| crystal | symmetry | case | theory | remark | result | experimental value |
|---|---|---|---|---|---|---|
| palladosilicide (Pd₂Si) | - | - | DFT-PBEsol | - | volume 13.9 A^3/atom | volume 13.94 Å³/atom (diffraction) |
| Mg₄HfN₄ | #215 | - | DFT-PBE | - | crystallographic density Dx 4.622 g/cm³; average nearest-neighbour interatomic distance 2.118 Å; lattice parameter a 4.921 Å; mean distance d_avg of the 4 nearest atoms from the Hf site 2.154 Å | - |
| LaBi3O8 | Cm | - | HSE06@PBE | - | theoretical smallest valence-to-conduction band gap at the same k-point 2.301 eV | - |
| θ-Al₂O₃ | #12 | - | PET-MAD-S 1.6+D3(BJ) (machine-learned potential) | - | volume 9.3 A^3/atom | volume 9.37 Å³/atom (diffraction) |
| InAl6PAs6 | Imm2 | - | DFT-r2SCAN | - | hole effective mass (harmonic mean over directions) 0.300 m_e | - |
| TiWAl₂ | #123 | - | PET-OMat-S (machine-learned potential) | without LO-TO splitting | maximum zone-center phonon frequency (no LO-TO splitting) 301 cm⁻¹ | - |
| Zr3V2GaSn3 | P63/mcm | - | DFT-PBE | - | largest atomic spin magnetic moment 0.000 μ_B | - |
| InGaSeTe | #69 | -0.75% uniaxial deformation along [010] | DFT-PBEsol | - | lattice parameter a 6.521 Å; lattice parameter b 11.25 Å; unit cell dimension c 11.62 Å; crystallographic density Dx 6.090 g/cm³; average nearest-neighbour interatomic distance 2.701 Å; d_min(Ga–first shell) 2.450 Å | - |
| Sc2Ge2O7 | Fd-3m | -0.8% biaxial strain in the (111) plane | DFT-PBEsol | - | E(ε) − E(0) 1.819 meV per atom; half-trace of the in-plane stress tensor (compression negative) -3.423 GPa | - |
| CrTaS₄ | #187 | at p = 0.5 GPa | rev-vdW-DF2 | - | dilatation ΔV/V -1.095 % | - |
| Re2STe3 | P3m1 | - | rSCAN | - | average DOS within approximately ±0.2 eV of the Fermi level 0.958 states/eV per atom | - |
| CoNi₃Si₈ | #221 | ε_biax = +0.5% in the (001) plane | DFT-r2SCAN | - | E(ε) − E(0) 0.398 meV per atom; half-trace of the in-plane stress tensor (compression negative) 1.133 GPa | - |